Calculated properties

We ran vdW-DF-cx on SiC (space group Imm2) (at 8 GPa) and found that its mean atomic volume is 11 Å3/atom. As measured, SiC (R3m) at ambient pressure has a volume of 10.34 Å³/atom (diffraction). We ran r²SCAN+D3(BJ)-ATM on LaSe2 (space group Immm) (+2.25% biaxial strain in the (010) plane) and found that its static ε_r is 16. We ran r2SCAN on Mg2La2Pd (space group I4/mmm) ((001) in-plane biaxial strain of -1.5%) (remark: without LO-TO splitting) and found that its maximum zone-center phonon frequency (no LO-TO splitting) is 225 cm⁻¹. When Ti3Si (space group Pm-3n) (on the lattice of V3Si) is calculated with HISS (remark: without LO-TO splitting), the maximum zone-center phonon frequency (no LO-TO splitting) is 406 cm⁻¹. We ran GFN1-xTB (tight binding) on In2GaAl2P5 (space group R3m) and found that its B_0 is 70 GPa. We ran PBEsol on Ti2ZnGa (space group I4/mmm) and found that its E_f is -0.4 eV atom⁻¹. When Sr2Ni3P4 (space group P-4m2) (lattice parameters set to Ca2Ni3P4 values) is calculated with r2SCAN, the phonon-induced electrical resistivity parallel to the basal plane at 300 K is 22.89 uOhm cm, the phonon resistivity ρ_ph parallel to c at T = 300 K is 25.20 uOhm cm, the electron-phonon coupling parameter is 0.340 and the electronic mean free path ℓ at 300 K is 6.673 nm. We ran PBEsol on Ta8Co3C (space group P422) and found that its lowest zone-centre optic mode frequency (negative when imaginary) is -198.6 cm⁻¹.